Calculated properties

r²SCAN+rVV10 run on CdAlSbS (R3m), neutral S vacancy (V_S), S-rich finished: ΔE_f = 3.5 eV
r2SCAN run on La12ThAl3N6 (P4/mmm) finished: V/N = 25 Å3/atom
r2SCAN run on Ac₃InN(3 1 0) surface (Pm3̄m) (remark: perhaps lowered by a distortion) finished: γ_surf = 0.8 J/m2
r2SCAN run on SrAl₃Ge (P4/mmm) finished: density = 3.67 g/cm^3, E_hull (compound itself excluded from the hull) = 80 meV/atom, cohesion energy = 3.59 eV per atom, density of states at the Fermi level = 0.32 per eV per atom
HSEsol run on Ba₁₂Zn₁₁PdZr₂S₂₈ (P1) finished: E_form = -1.7 eV per atom
learned potential, on a structure that it relaxed and DFT didn't run on Pt₂SnGe₂(0001) surface (P6₃/mmc) finished: CO adsorption energy E_ads by machine-learned force field (MLFF-optimised geometry, not re-optimised with DFT) = -0.13 eV
r²SCAN+rVV10 run on Li3Sb(OH)6Cl2 (R-3m) finished: G-modulus = 17 GPa, elastic modulus (E) = 44 GPa
r2SCAN run on V₃Mo₂Re₄N₈ (P31m) finished: E_form = -0.6 eV per atom
r2SCAN run on ordered Ta₀.₅Nb₀.₅O₂ (C2/m) finished: V/N = 14 Å3/atom
r²SCAN+rVV10 run on BeB12N2 (R-3m) finished: V/N = 7 Å3/atom
r²SCAN+U run on Mg4W3O14 (P-1) finished: bulk modulus B = 128 GPa
r2SCAN run on Ca₇MoO₇ (P4/nmm) finished: magnetic moment per atom = 0.0 Bohr magnetons per atom
r2SCAN run on VSi₂ (vanadium disilicide) (Cmcm) finished: V/N = 13 Å3/atom; vs experiment: VSi2 (P6422): volume 12.82 Å³/atom (diffraction)
r2SCAN run on Ni₂Pt₂H (R3̄m) finished: density = 15.41 g/cm^3, E_hull (compound itself excluded from the hull) = 85 meV/atom, cohesion energy = 4.62 eV per atom, density of states at the Fermi level = 0.94 per eV per atom
HSE06 run on Sr₂MnGeO₆ (Fm3̄m) finished: calculated band gap = 1.6 eV
r²SCAN+rVV10 run on TlMoS₂ (P6₃/mmc) finished: G-modulus = 20 GPa, elastic modulus (E) = 54 GPa
r2SCAN run on SrY₃GaS₃(1 0 0) surface (Pm3̄m) finished: E_ad (intact NH₃, r2SCAN) = -0.93 eV
r2SCAN run on InTa4S8 (R3m) finished: density = 6.97 g/cm^3, E_hull (compound itself excluded from the hull) = 31 meV/atom, cohesion energy = 5.55 eV per atom
r2SCAN run on Hf₂FeCo₅B₂ (P4/mbm) finished: magnetic moment per atom = 0.7 Bohr magnetons per atom
PBEsol run on Ba₂La₃AsSe₂S₂ (I4/mmm) finished: E_form = -2.0 eV per atom
r²SCAN+rVV10 run on BaPbSb₂(PO₄)₄(P₂O₇) (P3) finished: density = 4.42 g/cm^3, E_hull (compound itself excluded from the hull) = 55 meV/atom, cohesion energy = 5.12 eV per atom
HSE06 run on DyCu₃₁O₄₈ (R3) finished: V/N = 9 Å3/atom
r²SCAN+rVV10 run on KGaS₂ (potassium thiogallate) (I4̄2d) finished: calculated band gap = 3.1 eV
HSE06 run on Li₂PbTeO₆ (P312) finished: calculated minimum direct band gap = 2.11 eV, calculated band gap including spin-orbit coupling = 1.98 eV